- LuYO3 (P21/m): LMBJ calculated lowest direct bandgap 5.348 eV
- HgTl<sub>2</sub>PbBr<sub>4</sub> (C2/m), under biaxial strain of -0.75% in the (010) plane: HSE06 calculated lowest direct bandgap 2.914 eV
- Zr2SSeTe2 (Imm2): PBEsol (remark: doubtful: the gap is so narrow that the bands may be crossed or inverted) calculated lowest direct bandgap 0.244 eV
- Be<sub>3</sub>Zn<sub>3</sub>Se<sub>5</sub>Te (P3m1): B3PW91 calculated lowest direct bandgap 2.187 eV
- PdSiS<sub>3</sub> (C2/m), -2.25% uniaxial strain parallel to [010]: HSE06 calculated lowest direct bandgap 2.550 eV
- Ge2As2Te5 (P-3m1), -0.8% biaxial strain in the (10-10) plane: B1WC calculated lowest direct bandgap 0.924 eV
- Pb<sub>3</sub>SnSTe<sub>3</sub> (R3m), +2% uniaxial strain parallel to [0001]: TPSSh calculated lowest direct bandgap 0.988 eV
- cadmium germanium phosphide chalcopyrite: HSE06 calculated lowest direct bandgap 1.718 eV [experiment: band gap = 1.8 eV (0 K)]
- ZnIn2Se4 (P-42m), -1% biaxial strain in the (001) plane: HSE06 calculated lowest direct bandgap 1.856 eV, strain energy per atom 0.936 meV per atom, average of the two in-plane principal stresses (tension taken as positive) -0.557 GPa [experiment: unstrained ZnIn2Se4 (phase not stated): smallest direct gap = 2.0 eV]
- HgGeF<sub>6</sub> (R-3m), at the lattice parameters of HgHfF<sub>6</sub>: HSE06 calculated lowest direct bandgap 4.188 eV
- Al6TeO12 (R-3): PBEsol calculated lowest direct bandgap 3.474 eV
- cadmium sulphide (I4/m): HSE06 calculated lowest direct bandgap 2.308 eV [experiment: CdS (wurtzite, P63mc): band gap = 2.45 eV]
- As<sub>2</sub>SSe<sub>2</sub> (R-3m), under biaxial strain of -0.75% in the (0001) plane: PBE0-1/3 calculated lowest direct bandgap 1.710 eV
- CsCuSi2 (P42/mmc): RS-DDH calculated lowest direct bandgap 1.711 eV
- HgSbO<sub>2</sub>F (P2<sub>1</sub>/m), at the lattice parameters of CdSbO<sub>2</sub>F: HSE06 calculated lowest direct bandgap 1.949 eV
- ordered Cd<sub>0.5</sub>Zn<sub>0.5</sub>S<sub>0.5</sub>Se<sub>0.5</sub> (P6<sub>3</sub>mc): HSE06 calculated lowest direct bandgap 2.246 eV [experiment: Cd0.5Zn0.5S0.5Se0.5 (wurtzite, P63mc): band gap = 2.43 eV (film, 300 K, optical transmission)]
- magnesia (P3m1): AM05 calculated lowest direct bandgap 3.293 eV [experiment: MgO (rock-salt, Fm-3m): band gap = 7.8 eV (approximate)]
- K2AgIrCl6 (P-3m1, trigonal): M06-HF (remark: doubtful: the step to a band edge, which was taken from another method's bands, may not hold here) calculated lowest direct bandgap 9.353 eV
- BaGeAs<sub>2</sub>O<sub>8</sub> (C2/m), under biaxial strain of -2% in the (001) plane: rMS-RPBEl calculated lowest direct bandgap 3.362 eV
- Ba<sub>2</sub>PtSe (R-3m): HSE06 calculated lowest direct bandgap 2.160 eV
- ordered Ga<sub>0.25</sub>Al<sub>0.75</sub>N (R-3m): MN15 calculated lowest direct bandgap 7.580 eV [experiment: Ga0.25Al0.75N (alloy, wurtzite, P63mc): band gap = 5.25 eV (film, 300 K, deep-UV photoluminescence)]
- delafossite CuAlO2 (R-3m), +1% biaxial strain in the (10-10) plane: HSE06 calculated lowest direct bandgap 3.998 eV
- NaAgZnS<sub>2</sub> (P3m1): r2SCAN0 calculated lowest direct bandgap 1.708 eV
- SrSiAs<sub>2</sub> (I-42d): r2SCAN calculated lowest direct bandgap 1.378 eV
- NaLiCuPS4 (I-4): LDA calculated lowest direct bandgap 2.097 eV
- barium magnesium tantalate (P-3m1): r2SCANh calculated lowest direct bandgap 4.929 eV
- Mg<sub>2</sub>CdSe<sub>2</sub>Te (Cmc2<sub>1</sub>), -1% uniaxial strain parallel to [100]: optB86b-vdW calculated lowest direct bandgap 1.779 eV
- ordered Cd<sub>0.8</sub>Hg<sub>0.2</sub>Se<sub>0.2</sub>Te<sub>0.8</sub> (I-4m2): HSE06 calculated lowest direct bandgap 1.028 eV
- In<sub>5</sub>AlAs<sub>6</sub> (P3m1): HISS calculated lowest direct bandgap 1.138 eV
- Be<sub>3</sub>ZnSe<sub>4</sub> (P-43m), under an applied pressure of 5 GPa: LDA calculated lowest direct bandgap 2.640 eV
- BiSbSSe2 (P3m1): HSE06+D3(BJ) calculated lowest direct bandgap 0.437 eV, direction-averaged hole mass m<sub>h</sub> (harmonic mean) 0.188 m0
- PbZn3Te4 (P-43m): TM (remark: doubtful: the gap is so narrow that the bands may be crossed or inverted) calculated lowest direct bandgap 1.230 eV